{"formula": "Al1 Cd1 Cu1 Se3", "sg": "Cm", "xc": "B3LYP", "calculated minimum direct band gap [eV]": 1.711}
{"formula": "trimanganese silicide", "sg": "Pm-3m", "case": "at the lattice parameters of Mn3Ge", "xc": "GGA-PBEsol", "Debye temperature from elastic wave velocities [K]": 451.5}
{"formula": "Bi1 K2 O4 Sb1", "sg": "C2", "xc": "GGA-PBEsol", "remark": "without LO-TO splitting", "top zone-centre optical mode [cm⁻¹]": 579}
{"formula": "C2H12Ga2N2", "sg": "P2_1/c", "case": "at a pressure of 2 GPa", "xc": "vdW-DF-C09", "calculated minimum direct band gap [eV]": 4.753}
{"formula": "Cd3 Hg3 S2 Se4", "sg": "P3m1", "xc": "SevenNet-0 (machine-learned potential)", "remark": "without LO-TO splitting", "top zone-centre optical mode [cm⁻¹]": 244}
{"formula": "ScOF", "sg": "Pmmn", "xc": "HSE06+D3", "calculated electronic band gap [eV]": 6.53}
{"formula": "Br1 I3 La2 O4 Y2", "sg": "I4mm", "xc": "MACE-MPA-0+D3(BJ) (machine-learned potential)", "elastic modulus C44 [GPa]": 16.78, "ν (Hill average)": 0.206}
{"formula": "PtPd2Se6", "sg": "C2/m", "xc": "PET-OMAD-S (machine-learned potential)", "remark": "doubtful: it includes the strain energy of another functional's geometry", "ΔHf [eV per atom]": -0.35}
{"formula": "C8H6F3NO", "sg": "P-1", "case": "at a pressure of 1.5 GPa", "xc": "HSE06+D3(BJ)", "calculated electronic band gap [eV]": 4.44}
{"formula": "Pb2Mg2S3Se", "sg": "R3m", "xc": "GGA-PBEsol", "electron band mass [mₑ]": 0.28}
{"formula": "C1 Hf2", "sg": "P-3m1", "xc": "r²SCAN", "cell volume per atom [Å³/atom]": 16.5}
{"formula": "Ag3 P1 Se4", "sg": "Pmn2_1", "case": "under biaxial strain of +3% in the (001) plane", "xc": "r²SCAN", "a [Å]": 8.191, "cell parameter along the b axis [Å]": 7.557, "c-axis length [Å]": 6.501, "mass density [g/cm³]": 5.533, "average nearest-neighbor distance [Å]": 2.391, "shortest Se–neighbor distance in the first coordination shell [Å]": 2.223}
{"formula": "Ba1 Cr1 O6 Sn1 Sr1", "sg": "F-43m", "xc": "SCAN", "net magnetic moment μ [μB/atom]": 0.20}
{"formula": "Cd1 Hg1 Mg1 Pb1 Se4", "sg": "I-4", "case": "at a pressure of 4.5 GPa", "xc": "HSE", "cell volume per atom [Å³/atom]": 28.4}
{"formula": "Ge1 Ir1", "sg": "C2/m", "xc": "HSE", "electronic density of states near the Fermi level (within about 0.2 eV) [states/eV per atom]": 0.258}
{"formula": "Hg2 Mg5 S7", "sg": "I-4m2", "xc": "DD-r2SCANH+SOC", "calculated electronic band gap [eV]": 2.69}
{"formula": "C1 Mo2 Pr1 Si2", "sg": "P4/mmm", "xc": "r²SCAN", "a [Å]": 4.224, "c-axis length [Å]": 5.445, "mass density [g/cm³]": 6.853, "average nearest-neighbor distance [Å]": 2.318, "shortest Mo–neighbor distance in the first coordination shell [Å]": 2.112, "maximum distance from Mo to its first-shell neighbors [Å]": 2.112, "measured": "a = 4.214, c = 5.409 Å (tetragonal CeCr2Si2C-type)"}
{"formula": "Ga5 N3 O3", "sg": "Pmm2", "case": "at the lattice parameters of Al5N3O3", "xc": "r²SCAN", "remark": "doubtful", "hole effective mass (harmonic mean over directions) [mₑ]": 2.128}
{"formula": "Ba2 Co1 Pt1 Sb2", "sg": "P-6m2", "xc": "MACE-MPA-0 (machine-learned potential)", "cell volume per atom [Å³/atom]": 29.8}
{"formula": "Hf1 S1 Se2 Te1 Ti1", "sg": "Pm", "case": "shear strain of +6.75% between the [001] and [010] directions", "xc": "r2SCAN+D3(BJ)", "shearing stress [GPa]": 2.916}
{"formula": "Bi1 O5 Tl2", "sg": "C2/c", "xc": "MACE-MPA-0 (machine-learned potential)", "B0 [GPa]": 106}
{"formula": "Ge1 N8 Si4 Sn1", "sg": "Pm", "case": "uniaxial strain ∥ [100]: -1%", "xc": "r²SCAN", "cell volume per atom [Å³/atom]": 11.6}
{"formula": "Cd1 Mg1 Se3 Zn1", "sg": "P6_3mc", "case": "at a pressure of 6 GPa", "xc": "TASK", "calculated electronic band gap [eV]": 2.82}
{"formula": "CHN5O3", "sg": "Cc", "case": "uniaxial strain ∥ [001]: -1.6%", "xc": "LDA", "calculated electronic band gap [eV]": 3.10}
{"formula": "Al3 As3 In1 P1", "sg": "Amm2", "xc": "r²SCAN", "median optical transition energy [eV]": 4.719}
{"formula": "silver aluminium selenide", "sg": "Amm2", "xc": "r²SCAN", "mass density [g/cm³]": 4.861, "average nearest-neighbor distance [Å]": 2.434, "a [Å]": 8.362, "cell parameter along the b axis [Å]": 8.119, "c-axis length [Å]": 11.79, "measured": "AgAlSe2 (chalcopyrite, I-42d): density 5.07 g/cm³ (X-ray)"}
{"formula": "Zr3Si5C8", "sg": "P3m1", "xc": "r²SCAN", "a [Å]": 3.250, "c-axis length [Å]": 21.93, "mass density [g/cm³]": 4.223, "average nearest-neighbor distance [Å]": 1.944}
{"formula": "InMnOSe", "sg": "P4/nmm", "xc": "BEEF-vdW", "cell volume per atom [Å³/atom]": 21.9}
{"formula": "Ca1 Co1 F5", "sg": "C2/m", "case": "under biaxial strain of -1% in the (001) plane", "xc": "GGA-PBEsol", "cell volume per atom [Å³/atom]": 14.2}
{"formula": "CuClI", "sg": "P-1", "case": "+0.75% uniaxial strain along [100]", "xc": "r2SCAN+D3(BJ)", "cell volume per atom [Å³/atom]": 25.8}
{"formula": "Ca2LaInS4", "sg": "P2/m", "case": "-1.2% biaxial strain in the (001) plane", "xc": "SCAN+rVV10", "cell volume per atom [Å³/atom]": 25.0}
{"formula": "Zr3CO", "sg": "R-3", "case": "on the lattice of Zr3NO", "xc": "r²SCAN", "electronic density of states near the Fermi level (within about 0.2 eV) [states/eV per atom]": 0.395}